DFT results

formula	symmetry	functional	calculated E_g [eV]	expt.
trigonal Sr2H3I	P-3m1	G0W0 with spin-orbit coupling	4.08	-
orthorhombic BaAg2GeSe4	I222	DD-r2SCANH with spin-orbit coupling	1.16	band gap = 1.57 eV (298 K, diffuse reflectance)
trigonal NaCo(CO3)2	P-3	HSE06	4.14	-
Li3CaCu2	P6/mmm	PBEsol	0.00	-
LiScO2	I41/amd	HSE06	5.76	-
monoclinic CaRhH7	Cm	HSE06	3.87	-
orthorhombic TlCaI3	Cmcm	HSE06	4.08	-
tetragonal Bi2OS2	P4/nmm	rev-vdW-DF2	0.91	optical gap = 0.99 eV (from a Tauc plot that assumes a direct transition, at an unstated temperature, by diffuse reflectance, on a powder)
beta-AgIO3	-	r2SCAN+D4	2.17	AgIO3 (Pca21): band gap = 3.4 eV (approximate value)
MoO3·H2O	Cm	r2SCAN+rVV10	2.12	-
cubic Na3AlF6	Fm-3m	HSE06	8.40	-
RbLiSnO2	C2/m	vdW-DF-cx	1.97	-
tetragonal K2ZnSn2Se6	P4/ncc	HSE06	2.48	K2ZnSn2Se6 (tetragonal): band gap = 1.71 eV
orthorhombic RbNaZnTe2	Cmc21	HSE06	2.45	-
monoclinic ordered In0.5Ga0.5S	Cm	HSE06	2.55	-
trigonal Na2SrHgSb2	P3m1	HSE06	0.00	-
tetragonal Cs2BeInBr5	I4/mcm	HSE06	4.06	-
rhombohedral Cs2Ba2SnSe	R-3m	HSE06	0.72	-
hexagonal BaHgSi	P63/mmc	r2SCAN	0.00	-
monoclinic Ba2YCl7	P21/c	HSE06	6.15	-
tetragonal Ga2SnI2	I-4m2	HSE06	0.73	-
LiMgN	F-43m	HSE06	3.53	LiMgN (alloy, Fm-3m): band gap = 3.3 eV
trigonal Pb2(BO3)I	P321	DD-r2SCANH with spin-orbit coupling	4.22	-
rhombohedral PbBr2	R-3m	r2SCAN+rVV10	2.89	PbBr2 (Pnma): optical gap = 3.97 eV (8 K, polarized reflectance)
tetragonal LaPbSn2	P4/mmm	r2SCAN	0.00	-
ZrSn(BO3)2	R-3	DD-r2SCANH with spin-orbit coupling	5.41	-
In2PO2N	Cmc21	HSE06	1.26	-
tetragonal AgLuTe2	P-4n2	HSE06	0.94	-
rhombohedral Ag2IrNbS4	R3m	r2SCAN	0.39	-
tetragonal ordered La3In0.5Al0.5	P4/mmm	r2SCAN+rVV10	0.00	-
tetragonal HgZnSiTe4	I-4	HSE06 with spin-orbit coupling	1.12	-
Rb2MgSiO4	Cmc21	DD-r2SCANH with spin-orbit coupling	7.81	-